Computed values

compound  symmetry  system  experiment  theory  static dielectric constant
rutile germanium oxide  P42/mnm, #136  shear strain of +1.5% between the [001] and [110] directions  unstrained GeO2 (P42/mnm): static permittivity 14.5 (single crystal, in the basal plane, infrared reflectance)  r2SCAN  12.9
KAuC2  P42/mmc  -1.2% biaxial strain in the (001) plane  -  r2SCAN  8.4
Cs2CaCd2S4  C2/m, #12  -  -  PBEsol  11.6
Al2SSe2  Cc  on the lattice of Ga2SSe2  -  r2SCAN  8.1